First-principles data

We ran DFT (r2SCAN) on ZnCd2BeS4 (R3m) and found that its length of lattice vector a is 3.868 Å, its unit cell dimension c is 38.95 Å, its D_calc is 4.219 g cm⁻³ and its average nearest-neighbor distance is 2.325 Å. We ran DFT (r2SCAN) on Zr4Si2CN (P-3m1) (under biaxial strain of -2.25% in the (0001) plane) and found that its length of lattice vector a is 3.219 Å, its unit cell dimension c is 13.75 Å, its D_calc is 6.016 g cm⁻³, its average nearest-neighbor distance is 2.409 Å, its shortest Zr–neighbor distance in the first coordination shell is 2.266 Å and its d_max from Zr to its first coordination shell is 2.278 Å. When PtLaSb (I41md) is calculated with DFT (r2SCAN), the length of lattice vector a is 4.400 Å, the unit cell dimension c is 16.07 Å, the D_calc is 9.731 g cm⁻³ and the average nearest-neighbor distance is 2.853 Å. We ran r²SCAN+D3(BJ) on Zr3S4Te2 (P3m1) and found that its length of lattice vector a is 3.763 Å, its unit cell dimension c is 18.61 Å, its D_calc is 4.783 g cm⁻³ and its average nearest-neighbor distance is 2.637 Å. We ran DFT (r2SCAN) on Be2Cd3Se2Te3 (Imm2) (at 2 GPa) and found that its length of lattice vector a is 4.131 Å, its unit cell dimension b is 4.164 Å, its unit cell dimension c is 30.68 Å, its D_calc is 5.638 g cm⁻³, its average nearest-neighbor distance is 2.528 Å and its average nearest-neighbor distance at the 4-coordinate Be site is 2.433 Å. We ran DFT (r2SCAN) on CaGeN (P4/nmm) and found that its length of lattice vector a is 3.642 Å, its unit cell dimension c is 7.172 Å, its D_calc is 4.423 g cm⁻³ and its average nearest-neighbor distance is 2.012 Å. When TiCdTeO6 (P312) is calculated with hybrid DFT (HSE06), the length of lattice vector a is 5.145 Å, the unit cell dimension c is 4.849 Å, the D_calc is 5.735 g cm⁻³ and the average nearest-neighbor distance is 1.969 Å. We ran DFT (PBEsol) on AlAgS2 (P3m1) (under biaxial strain of +1.5% in the (11-20) plane) and found that its length of lattice vector a is 3.525 Å, its unit cell dimension c is 6.854 Å, its D_calc is 4.540 g cm⁻³, its average nearest-neighbor distance is 2.404 Å, its shortest Ag–neighbor distance in the first coordination shell is 2.417 Å and its d_max from Ag to its first coordination shell is 2.707 Å. When unstrained AlAgS2 (chalcopyrite, I-42d) is measured, the density is 3.94 g/cm³. When unstrained AlAgS2 (P3m1) is measured, a = 3.5, c = 6.84 Å (diffraction). When Hg2Cd2STe3 (R3m) is calculated with DFT (PBEsol), the length of lattice vector a is 4.496 Å, the unit cell dimension c is 43.94 Å, the D_calc is 6.743 g cm⁻³ and the average nearest-neighbor distance is 2.707 Å. We ran r²SCAN+D3(BJ) on ZrS2 (R-3m) and found that its length of lattice vector a is 3.673 Å, its unit cell dimension c is 35.39 Å, its D_calc is 3.744 g cm⁻³, its average nearest-neighbor distance is 2.563 Å, its shortest Zr–neighbor distance in the first coordination shell is 2.563 Å and its d_max from Zr to its first coordination shell is 2.563 Å. Experiment gives ZrS2 (hexagonal, P-3m1) a density of 3.82 g/cm³ (298 K). When ZnCd4SeTe4 (I-4m2) (under biaxial strain of -0.75% in the (001) plane) is calculated with hybrid DFT (HSE06), the length of lattice vector a is 4.484 Å, the unit cell dimension c is 32.36 Å, the D_calc is 5.639 g cm⁻³, the average nearest-neighbor distance is 2.738 Å, the shortest Cd–neighbor distance in the first coordination shell is 2.687 Å and the d_max from Cd to its first coordination shell is 2.825 Å. We ran DFT (r2SCAN) on Hg2Cd4S4TeSe (P1) and found that its length of lattice vector a is 7.392 Å, its unit cell dimension b is 7.394 Å, its unit cell dimension c is 7.406 Å, its D_calc is 5.942 g cm⁻³, its average nearest-neighbor distance is 2.579 Å and its shortest Cd–neighbor distance in the first coordination shell is 2.533 Å. When In2GeS (I-42d) is calculated with DFT (r2SCAN), the length of lattice vector a is 6.010 Å, the unit cell dimension c is 12.32 Å, the D_calc is 4.991 g cm⁻³ and the average nearest-neighbor distance is 2.611 Å. When GaSc3N4 (I4/mmm) (at 5 GPa) is calculated with DFT (r2SCAN), the length of lattice vector a is 4.436 Å, the unit cell dimension c is 8.782 Å, the D_calc is 5.008 g cm⁻³, the average nearest-neighbor distance is 2.187 Å, the shortest N–neighbor distance in the first coordination shell is 2.164 Å and the d_max from N to its first coordination shell is 2.227 Å. When Cu2SrO2 (I41/amd) (uniaxial strain ε = +0.8% along [110]) is calculated with DFT (r2SCAN), the length of lattice vector a is 5.472 Å, the unit cell dimension c is 9.778 Å, the D_calc is 5.597 g cm⁻³, the average nearest-neighbor distance is 1.956 Å, the shortest O–neighbor distance in the first coordination shell is 1.833 Å and the d_max from O to its first coordination shell is 1.833 Å. When unstrained Cu2SrO2 (I41/amd) is measured, a = 5.48, c = 9.82 Å and the density is 5.51 g/cm³ (single crystal, direct density measurement). When PdCsBr3 (C2/m) (under biaxial strain of +1.5% in the (100) plane) is calculated with DFT (r2SCAN), the length of lattice vector a is 7.380 Å, the unit cell dimension b is 11.03 Å, the unit cell dimension c is 9.400 Å, the D_calc is 4.181 g cm⁻³, the average nearest-neighbor distance is 2.672 Å and the shortest Br–neighbor distance in the first coordination shell is 2.429 Å. We ran DFT (r2SCAN) on GaRuMg (Pmmm) (under biaxial strain of +2.4% in the (100) plane) and found that its length of lattice vector a is 2.888 Å, its unit cell dimension b is 4.121 Å, its unit cell dimension c is 4.672 Å, its D_calc is 5.827 g cm⁻³, its average nearest-neighbor distance is 2.593 Å and its shortest Ru–neighbor distance in the first coordination shell is 2.516 Å. When Sn7Ge4Si (P3m1) (under biaxial strain of +0.8% in the (0001) plane) is calculated with DFT (r2SCAN), the length of lattice vector a is 4.408 Å, the unit cell dimension c is 21.43 Å, the D_calc is 5.293 g cm⁻³, the average nearest-neighbor distance is 2.665 Å, the shortest Sn–neighbor distance in the first coordination shell is 2.615 Å and the d_max from Sn to its first coordination shell is 2.814 Å. When CuRh2Nb (P4/mmm) is calculated with DFT (r2SCAN), the length of lattice vector a is 3.980 Å, the unit cell dimension c is 3.544 Å, the D_calc is 10.72 g cm⁻³ and the average nearest-neighbor distance is 2.664 Å. We ran DFT (r2SCAN) on InAsS (P21/m) (+0.8% uniaxial strain along [100]) and found that its length of lattice vector a is 4.057 Å, its unit cell dimension b is 3.887 Å, its unit cell dimension c is 8.500 Å, its D_calc is 5.516 g cm⁻³, its average nearest-neighbor distance is 2.534 Å and its shortest S–neighbor distance in the first coordination shell is 2.545 Å. When AlGaIn2P4 (P3m1) (at 4 GPa) is calculated with hybrid DFT (HSE06), the length of lattice vector a is 3.943 Å, the unit cell dimension c is 13.05 Å, the D_calc is 4.255 g cm⁻³, the average nearest-neighbor distance is 2.395 Å, the shortest Ga–neighbor distance in the first coordination shell is 2.350 Å and the d_max from Ga to its first coordination shell is 2.392 Å. When Sn2STe (Pmn21) is calculated with r²SCAN+rVV10, the length of lattice vector a is 4.180 Å, the unit cell dimension b is 11.63 Å, the unit cell dimension c is 4.723 Å, the D_calc is 5.745 g cm⁻³, the average nearest-neighbor distance is 2.766 Å and the mean separation ⟨d⟩ between tellurium and its 3 closest neighbors is 2.946 Å. We ran DFT (r2SCAN) on Mg2Zn3Se4Te (R3m) and found that its length of lattice vector a is 4.140 Å, its unit cell dimension c is 51.32 Å, its D_calc is 4.501 g cm⁻³ and its average nearest-neighbor distance is 2.504 Å. We ran DFT (r2SCAN) on ilmenite SnCdO3 (R-3) and found that its length of lattice vector a is 5.476 Å, its unit cell dimension c is 15.02 Å, its D_calc is 7.129 g cm⁻³, its average nearest-neighbor distance is 2.087 Å and its d_min(Sn–any atom) is 2.051 Å. In the lab, SnCdO3 (R-3) shows a = 5.453, c = 14.96 Å. In the lab, SnCdO3 (perovskite type, Pnma) shows a density of 7.615 g/cm³ (X-ray cell volume).